Task: estimate the DFT-HSE06 result for AuCd-type PtMo (uniaxial strain ε = +0.5% along [001]).
Answer: theoretical E_gap 0.0 eV

Q: What does DFT-PBEsol give for Al6GaN3As4 in C2/m (remark: without LO-TO splitting)?
A: The top zone-centre optical mode is 813 1/cm.

Task: estimate the PET-OMAD-S (machine-learned potential) result for ordered In0.5Al0.5P0.75As0.25 in P-4m2 (in the In2Ga2P3As lattice).
Answer: min. optical phonon freq. at Γ (imag. as negative) 48.78 1/cm

Task: estimate the PET-OMAD-S (machine-learned potential) result for InB3P3Sb in R3m.
Answer: B_0 104 GPa

Task: estimate the DFT-HSE06 result for In2Ag2MgSr in P-3m1 (strained +3% in shear between [1-100] and [0001]).
Answer: theoretical E_gap 0.0 eV

Q: What does vdW-DF3-opt1 give for Mg2Si2PSbAs2 in C2 (+3% biaxial strain in the (001) plane)?
A: The E(ε) − E(0) is 12.99 meV atom⁻¹ and the average in-plane stress (σ_xx + σ_yy)/2 (tensile > 0) is 2.909 GPa.

Q: What does r2SCAN+D3(BJ) give for AsSe5F in P1?
A: The mean atomic volume is 26 Å³/atom.

Task: estimate the MS-PBEl result for Ga5Sc4Si3 in Cm.
Answer: theoretical E_gap 0.0 eV

Q: What does DFT-HSE06 give for Ni5CoPtMn in P4/mmm?
A: The net magnetization is 1.3 μB/atom.

Q: What does DFT-HSE06 give for PtCoF6 in R-3 (ε_biax = -1.6% in the (10-10) plane)?
A: The unit-cell edge length c is 13.41 Å, the crystallographic density D_x is 5.977 g/cm^3, the average nearest-neighbour interatomic distance is 1.943 Å, the minimum first-shell distance around Co is 2.024 Å, the longest Co bond length in the first coordination shell is 2.039 Å and the strain perpendicular to the (10-10) plane is 1.416 %.
Experimentally, unstrained PtCoF6 (LiSbF6 type, R-3) has a density of 6.09 g/cm³ (powder). Experimentally, unstrained PtCoF6 (R-3) has a = 5, c = 13.81 Å (diffraction).

Q: What does SevenNet-0 (machine-learned potential) give for CdZn3Te4 in P-4m2 (-1.6% biaxial strain in the (001) plane)?
A: The mean atomic volume is 31 Å³/atom.

Q: What does DFT-HSE06 give for Ga3BP3Bi in Amm2?
A: The theoretical smallest direct gap is 1.077 eV.

Task: estimate the WC result for OsNaRbO4 in I-4.
Answer: min. optical phonon freq. at Γ (imag. as negative) 89.14 1/cm

Q: What does PET-OMat-S (machine-learned potential) give for ordered Ga0.5In0.5As0.5Sb0.5 in P3m1?
A: The mean atomic volume is 30 Å³/atom.

Task: estimate the DFT-HSE06 result for Cd6TeS4Se in Cm.
Answer: mean atomic volume 28 Å³/atom

Task: estimate the r2SCAN+D3(BJ) result for ordered K0.5Li2.5Bi in P3m1.
Answer: mean atomic volume 25 Å³/atom

Task: estimate the optB86b-vdW result for Nb6V in C2/m.
Answer: density of states within about 0.2 eV of the Fermi energy 1.596 states/eV per atom

Q: What does HSEsol give for MoPt3 in P4/mmm?
A: The density of states within about 0.2 eV of the Fermi energy is 0.520 states/eV per atom and the mean Fermi velocity ⟨v_F⟩ is 7.763 10⁵ m/s.

Q: What does DFT-r2SCAN give for TlNaS in P3m1 (remark: doubtful)?
A: The electron band mass is 0.25 m_e.

Q: What does DFT-PBEsol give for Sc2GaCu3O6 in C2/m (remark: doubtful: it relaxed to a cell whose proportions differ from the given one's by over 8%)?
A: The theoretical E_gap is 2.1 eV.

Q: What does DFT-HSE06 give for GaIn2P2As in I-4m2 (ε_biax = +3% in the (001) plane)?
A: The theoretical smallest direct gap is 1.028 eV.

Q: What does DFT-r2SCAN give for B1 yttrium mononitride (uniaxial strain ε = +3% along [001])?
A: The min. optical phonon freq. at Γ (imag. as negative) is -32.27 1/cm.

Task: estimate the HSE12 result for InGa4P2Bi3 in R3m.
Answer: mean atomic volume 28 Å³/atom

Q: What does DFT-PBEsol give for CuPd3 in I4/mmm?
A: The min. optical phonon freq. at Γ (imag. as negative) is 129.3 1/cm.